DFT results

When rhombohedral Ca3SiO5 (R3m) is calculated with optB88-vdW (remark: doubtful: it includes the strain energy of another functional's geometry), the E_f is -3.33 eV atom⁻¹. Measurements on Ca3SiO5 (R3m) find a formation enthalpy of -700.6 kcal/mol, or -3.376 eV/atom (hatrurite). We ran PBE on NiAl (R3̄m) and found that its E_f is -0.42 eV atom⁻¹. In experiments on NiAl (Pm-3m), the formation enthalpy is -0.687 eV per atom (give or take 0.018, at room temperature, by solution calorimetry). When Mg4Ge2SnSiN8 (P1) is calculated with optB88-vdW, the E_f is -0.94 eV atom⁻¹. When ordered Hf₀.₄Zr₀.₆N (Immm) is calculated with r2SCAN (remark: doubtful: it includes the strain energy of another functional's geometry), the E_f is -1.99 eV atom⁻¹.